Task: estimate the DFT (PBE) result for MnP-type FeP (+3% biaxial strain parallel to (010)).
Answer: theoretical energy band gap 0.00 eV

Task: estimate the DFT (PBE) result for orthorhombic tridymite (SiO2) (C222_1) (+2% biaxial strain parallel to (100)).
Answer: volume per atom 16.6 Å^3/atom
As measured, unstrained SiO2 (C2221) has a volume of 15.08 Å³/atom (diffraction).

Q: What does BLYP give for Ta6CN2 (P312) (remark: doubtful: it includes the strain energy of another functional's geometry)?
A: The formation enthalpy is -0.77 eV per atom.

Task: estimate the DFT-LDA result for Ba1 Mg1 O8 P2 Rb2 (P-3m1).
Answer: theoretical energy band gap 5.15 eV